orthorhombic distrontium silicide in Pnma, no. 62 (under biaxial strain of +1.5% in the (010) plane) was studied in DFT (PBE), where its lattice parameter along the a axis equals 8.252 Å, its lattice parameter b equals 5.097 Å, its unit-cell edge length c equals 9.754 Å, its mass density equals 3.292 g/cm^3, its average nearest-neighbor distance ⟨dNN⟩ equals 3.244 Å and its minimum first-shell coordination distance d_min of Si equals 3.210 Å. Measurements on Sr2Si (Pnma) find a = 8.11, b = 5.15, c = 9.54 Å (diffraction, on the paper's own axes).